Task: estimate the GGA-PBEsol result for ordered Ti₀.₇₅Zr₀.₂₅O₂ in Pmm2 (on the lattice of Hf3ZrO8) (remark: doubtful).
Answer: directional harmonic mean hole mass ⟨1/mh*⟩⁻¹ 1.509 m0

Task: estimate the LAK result for BaAg₂GeS₄ in I-42m.
Answer: directional harmonic mean hole mass ⟨1/mh*⟩⁻¹ 0.621 m0

Q: What does AM05 give for KLaTi₂O₆ in P4/mmm (on the lattice of KLaHf2O6) (remark: doubtful)?
A: The directional harmonic mean hole mass ⟨1/mh*⟩⁻¹ is 1.569 m0.

Task: estimate the rSCAN result for LaLuO₃ in P3m1.
Answer: directional harmonic mean hole mass ⟨1/mh*⟩⁻¹ 1.226 m0

Task: estimate the r²SCAN+rVV10 result for Sc₃YB₂N₆ in Cm.
Answer: directional harmonic mean hole mass ⟨1/mh*⟩⁻¹ 1.496 m0

Task: estimate the GGA-PBEsol result for HfWO5 in Pmc21.
Answer: directional harmonic mean hole mass ⟨1/mh*⟩⁻¹ 2.658 m0

Q: What does r²SCAN+rVV10 give for NaReO₄ in I4₁/a (+1.2% biaxial strain in the (001) plane)?
A: The directional harmonic mean hole mass ⟨1/mh*⟩⁻¹ is 3.175 m0.

Task: estimate the GLLB-SC result for Li2TaAsO6 in R3.
Answer: directional harmonic mean hole mass ⟨1/mh*⟩⁻¹ 2.936 m0

Task: estimate the PBE+D3(BJ) result for orthorhombic SiS₂ (+2.4% biaxial strain in the (001) plane).
Answer: directional harmonic mean hole mass ⟨1/mh*⟩⁻¹ 1.713 m0, strain energy per atom 1.963 meV per atom and average of the two in-plane principal stresses (tension taken as positive) 0.499 GPa

Q: What does r²SCAN give for RbLiTa₂O₆ in R32 (remark: doubtful)?
A: The directional harmonic mean hole mass ⟨1/mh*⟩⁻¹ is 1.857 m0.

Task: estimate the GGA-PBE result for BaCeNCl₃ in Ima2 (+1.2% biaxial strain in the (001) plane) (remark: doubtful).
Answer: directional harmonic mean hole mass ⟨1/mh*⟩⁻¹ 3.161 m0

Task: estimate the GLLB-SC result for 3C-GaP.
Answer: directional harmonic mean hole mass ⟨1/mh*⟩⁻¹ 0.232 m0
When it is measured, the hole mass is 0.6 m_e (single value).

Task: estimate the LAK result for In₅Cl₉ in R-3c (+2.4% biaxial strain in the (0001) plane, other dimensions held) (remark: doubtful).
Answer: directional harmonic mean hole mass ⟨1/mh*⟩⁻¹ 3.171 m0

Task: estimate the WC result for HfSnTi₂O₈ in P2 (remark: doubtful).
Answer: directional harmonic mean hole mass ⟨1/mh*⟩⁻¹ 2.627 m0

Q: What does GFN1-xTB (tight binding) give for AgCuHgI4 in P222?
A: The directional harmonic mean hole mass ⟨1/mh*⟩⁻¹ is 1.568 m0, the G_VRH is 8.64 GPa, the modulus of elasticity (Hill average) is 22.23 GPa, the Poisson's ratio (Hill) is 0.287 and the longitudinal acoustic velocity (polycrystalline average) is 2.242 km s⁻¹.

Q: What does GGA-PBEsol give for ScNbO₄ in Cmmm (+2.4% biaxial strain in the (010) plane, other dimensions held)?
A: The directional harmonic mean hole mass ⟨1/mh*⟩⁻¹ is 2.244 m0.

Task: estimate the rSCAN result for wurtzite MgTe.
Answer: directional harmonic mean hole mass ⟨1/mh*⟩⁻¹ 0.504 m0

Q: What does GGA-PBEsol give for CuAu-ordered Ga₀.₅Al₀.₅As?
A: The directional harmonic mean hole mass ⟨1/mh*⟩⁻¹ is 0.156 m0, the G_VRH is 41.16 GPa, the modulus of elasticity (Hill average) is 103.5 GPa, the Poisson's ratio (Hill) is 0.257 and the Vickers hardness HV from an empirical formula is 6.215 GPa.

Task: estimate the DFT-LDA result for WS₂ in P6₃/mmc (+3.6% biaxial strain in the (0001) plane).
Answer: directional harmonic mean hole mass ⟨1/mh*⟩⁻¹ 0.535 m0
Experiment gives WS2 (single layer, P63/mmc) a hole mass of 0.4 m_e (monolayer, film, 110 K, ARPES).

Q: What does GGA-PBEsol give for InGaAl₄As₆ in P3m1?
A: The directional harmonic mean hole mass ⟨1/mh*⟩⁻¹ is 0.220 m0.

Q: What does r²SCAN give for ordered W₀.₂₅Mo₀.₇₅S₂ in Imm2?
A: The directional harmonic mean hole mass ⟨1/mh*⟩⁻¹ is 0.663 m0.

Q: What does MS2 give for ordered Hf₀.₇₅Zr₀.₂₅O₂ in P-4m2 (+2.4% biaxial strain in the (001) plane, other dimensions held) (remark: doubtful)?
A: The directional harmonic mean hole mass ⟨1/mh*⟩⁻¹ is 1.415 m0.

Q: What does GGA-PBE give for CdPO3 in R3 (remark: doubtful)?
A: The directional harmonic mean hole mass ⟨1/mh*⟩⁻¹ is 5.573 m0.

Q: What does r²SCAN give for smithsonite (ZnCO₃) in R-3c (at 20 GPa)?
A: The directional harmonic mean hole mass ⟨1/mh*⟩⁻¹ is 1.579 m0.

Q: What does GGA-PBEsol give for chalcopyrite ZnGeP2 in I-42d?
A: The directional harmonic mean hole mass ⟨1/mh*⟩⁻¹ is 0.201 m0.
As measured, ZnGeP2 (I-42d) has a hole mass of 0.5 m_e (chalcopyrite).

Task: estimate the GGA-PBE result for GaAl3O6 in Cm (+2% uniaxial strain along [100]).
Answer: directional harmonic mean hole mass ⟨1/mh*⟩⁻¹ 4.275 m0, strain energy per atom 2.004 meV per atom and σ (uniaxial, tension positive) 3.405 GPa

Q: What does GGA-PBEsol give for K₃Mo₂O₇I in P6₃/mmc (on the lattice of K3Mo2O7Br)?
A: The directional harmonic mean hole mass ⟨1/mh*⟩⁻¹ is 5.388 m0.

Task: estimate the GGA-PBE result for SnGeSi₂O₈ in Pm.
Answer: directional harmonic mean hole mass ⟨1/mh*⟩⁻¹ 1.440 m0

Q: What does GGA-PBEsol give for BaCaZr₂O₆ in I-42m?
A: The directional harmonic mean hole mass ⟨1/mh*⟩⁻¹ is 1.276 m0.

Q: What does GLLB-SC give for CaPbCl₄ in P4/nmm?
A: The directional harmonic mean hole mass ⟨1/mh*⟩⁻¹ is 1.937 m0.

Q: What does rSCAN give for rhombohedral perovskite RbGeI₃ (+3% biaxial strain in the (10-10) plane) (remark: doubtful: the k-mesh, or the interpolation on it, may be too coarse)?
A: The directional harmonic mean hole mass ⟨1/mh*⟩⁻¹ is 0.247 m0 and the strain energy per atom is -9.604 meV per atom.

Q: What does GGA-PBEsol give for BaSrZr₂O₆ in P4/mmm (+3% biaxial strain in the (001) plane, other dimensions held) (remark: doubtful)?
A: The directional harmonic mean hole mass ⟨1/mh*⟩⁻¹ is 1.302 m0.